HSE06 predicts that BaCaO4Pd (P2/m, no. 10) has a theoretical band gap of 2.32 eV.
HSE06 gives Cs2F6Zr (P-3m1, no. 164) a volume per atom of 20.5 A^3/atom. Experimentally, it has a volume of 19.81 Å³/atom (diffraction).
PBEsol gives Ag3CuSc4 (Im-3m, no. 229) a D_calc of 6.280 g/cc, an average distance from each atom to its closest neighbor of 2.898 angstrom, a length of lattice vector a of 6.693 angstrom, a mean Ag–neighbor distance (8 nearest neighbors) of 2.898 angstrom and a mean Cu–neighbor distance (8 nearest neighbors) of 2.898 angstrom.
PBEsol gives Ti4N3 (Cmmm) a Debye temperature from elastic constants of 749.1 K.
WC gives AlAs2Ga5P4 (P3m1, no. 156) an E_form of -0.23 eV per atom.
SevenNet-0 (machine-learned potential) predicts that CsNbRb2S4 (I-42m, no. 121) (remark: doubtful: it relaxed to a cell whose proportions differ from the given one's by over 8%; without LO-TO splitting) has a top zone-centre optical mode of 429 1/cm.
rMS-RPBEl predicts that Mg3HgO4 (P3m1) has a volume per atom of 13.6 A^3/atom.
LDA predicts that bct Sn (I4/mmm) has a volume per atom of 25.5 A^3/atom. In experiments on it, the volume is 29.51 Å³/atom (diffraction).
HSE06 predicts that L21 AlCo2Fe (-1% biaxial strain in the (001) plane) has a volume per atom of 11.4 A^3/atom.
revTPSS gives Br6TiV (P-31m, no. 162) (remark: doubtful: it includes the strain energy of another functional's geometry) an E_form of -1.21 eV per atom.
rVV10 gives ordered TlI0.75Cl0.25 (Cm, no. 8) a K0 of 19 GPa.
HSEsol predicts that ScY2Zn (P4mm, no. 99) has a theoretical band gap of 0.00 eV.
PET-OMat-S (machine-learned potential) predicts that AgSbTe (C2/m, no. 12) has a lowest optical-branch frequency at the BZ center (negative for an imaginary mode) of 31.17 1/cm.
PBEsol predicts that Pb2MgS2Se (I4/mmm) has a volume per atom of 24.1 A^3/atom.
MACE-MPA-0 (machine-learned potential) gives AuCaP (P6_3/mmc, no. 194) (remark: without LO-TO splitting) a top zone-centre optical mode of 230 1/cm.
r²SCAN predicts that As4BeHgPb2 (I-42m, no. 121) (on the lattice of BeHgSn2As4) has a lowest optical-branch frequency at the BZ center (negative for an imaginary mode) of 32.98 1/cm.
PBEsol gives In2Rh (I4/mcm, no. 140) an elastic stiffness constant C33 of 155.6 GPa, an elastic stiffness constant C44 of 48.42 GPa, a maximum zone-centre vibrational frequency of the computational cell of 229.7 1/cm, a ν_VRH of 0.303, an isotropic aggregate VP of 3.984 km s⁻¹ and a polycrystalline shear wave velocity of 2.118 km s⁻¹.
r2SCAN+D4 predicts that Au2Br3Cl2Cs3 (I4/mmm, no. 139) has a volume per atom of 36.6 A^3/atom.
LDA predicts that GeS4Sc2 (R-3m, no. 166) (remark: doubtful: it includes the strain energy of another functional's geometry) has an E_form of -0.87 eV per atom.
SevenNet-l3i5 (machine-learned potential) gives Ag2MnSnSe4 (I-42m) an E_form of -0.30 eV per atom.
HSE06 predicts that ZnPd2Cu (Fm-3m) (+0.8% biaxial strain in the (110) plane) has a theoretical band gap of 0.00 eV.
r²SCAN predicts that tetragonal perovskite O3RuSr (I4/mcm, no. 140) (remark: without LO-TO splitting) has a top zone-centre optical mode of 644 1/cm.
HSE06 gives Y4CuZn (P4/mmm) an E_form of -0.21 eV per atom.
r²SCAN gives Ga3O7P (R3m, no. 160) a D_calc of 4.812 g/cc, an average distance from each atom to its closest neighbor of 1.712 angstrom, a length of lattice vector a of 7.903 angstrom, a length of lattice vector c of 6.739 angstrom and a Ga-site bond length averaged over the 5 nearest neighbours of 1.932 angstrom. When it is measured, the density is 4.807 g/cm³ (single crystal, 293 K, X-ray density, single-crystal XRD) and a = 7.885, c = 6.727 Å (293 K, diffraction).
mTASK predicts that Ca4AsSe2Cl (I4/mmm) (remark: doubtful) has a hole effective mass (harmonic mean over directions) of 0.896 m_e.
r²SCAN predicts that β-O2Pb (-1.5% uniaxial strain along [100]) has an E_strain of 0.592 meV per atom and a uniaxial normal stress (compression negative) of -0.913 GPa.
PBEsol predicts that ordered In0.25Al0.75P0.5Sb0.5 (R3m, no. 160) (+1.5% biaxial strain in the (0001) plane, other dimensions held) (remark: without LO-TO splitting) has a top zone-centre optical mode of 415 1/cm.
PBEsol predicts that Y2Fe4Si3Ge (Amm2) has a K0 of 151 GPa.
MACE-MPA-0+D3(BJ) (machine-learned potential) predicts that InSbSeTe2 (C2/m) (+2% uniaxial strain along [010]) (remark: without LO-TO splitting) has a top zone-centre optical mode of 167 1/cm.
mBEEF predicts that ordered In0.2Al0.8P0.2As0.8 (R3m, no. 160) (+3% biaxial strain in the (0001) plane, other dimensions held) has a theoretical minimum direct energy gap of 1.408 eV.
GFN1-xTB (tight binding) gives wurtzite InP a volume per atom of 26.7 A^3/atom. Experiment gives InP (F-43m) a volume of 25.27 Å³/atom (diffraction).
HISS predicts that GaH6Y (R-3m, no. 166) (+2% biaxial strain in the (0001) plane, other dimensions held) has an electronic DOS in a window of about ±0.2 eV centered on the Fermi energy of 0.021 states/eV per atom, an E_strain of 4.041 meV per atom and an average in-plane stress (σxx + σyy)/2 (tensile > 0) of 3.627 GPa.